Benchmark for C6H5N3O3 (P21/c)

Volume
- calculated, r2SCAN+rVV10: 10.11 Å³/atom
- experiment: 11.00 Å³/atom (298 K, diffraction)